Simulation summary

Formula; Symmetry; Case; Functional; Remark; Mean atomic volume [Å³/atom]; experimental value
rhombohedral aluminium carbide; -; -; MACE-MPA-0 (machine-learned potential); -; 12; volume 11.42 Å³/atom (diffraction)
zinc blende gallium(III) antimonide; -; -3% uniaxial strain parallel to [111]; PET-OMAD-S (machine-learned potential); -; 28; -
Cu2GaAlO4; C2/m; -; PBE+U; -; 11; -
InBSb2; P-4m2; -1.5% uniaxial strain along [001]; PET-OMat-S (machine-learned potential); -; 26; -
Rb₂CuBiF₆; #123; -; PBEsol; -; 19; -
cobalt(II) metavanadate (CoV₂O₆); #12; -; PBEsol; -; 12; CoV2O6 (C2): volume 11.12 Å³/atom (diffraction)
InWO₂; #166; -; PET-OMAD-S (machine-learned potential); -; 13; -
ZrSnSe₄; #115; 1 GPa; PET-OMAD-S (machine-learned potential); -; 24; -
rutile titania; -; -1.5% uniaxial strain parallel to [001]; PET-MAD-S 1.6 (machine-learned potential); -; 10; unstrained TiO2 (P42/mnm): volume 10.40 Å³/atom (diffraction)
ordered W₀.₅Mo₀.₅N; #26; (100)-plane biaxial strain: +1.5%; r2SCAN; -; 10; -
ordered Cd₀.₂₅Zn₀.₇₅S; #156; -; PBE; -; 22; -
ordered WS₀.₇₅Se₁.₂₅; #156; (0001)-plane biaxial strain: -2%; GFN1-xTB (tight binding); doubtful: it relaxed to a cell whose proportions differ from the given one's by over 8%; 17; -
VPtNi₂Si₄; #6; -; PBEsol; -; 14; -
ScAlO3; R3c; at 5 GPa; PBE; -; 10; ScAlO3 (Pnma) at ambient pressure: volume 9.30 Å³/atom (293 K, diffraction)
LaMnZn₂; #123; -2% uniaxial strain parallel to [100]; PBEsol; -; 18; -
InGaAlP₃; #156; -; PBEsol; -; 22; -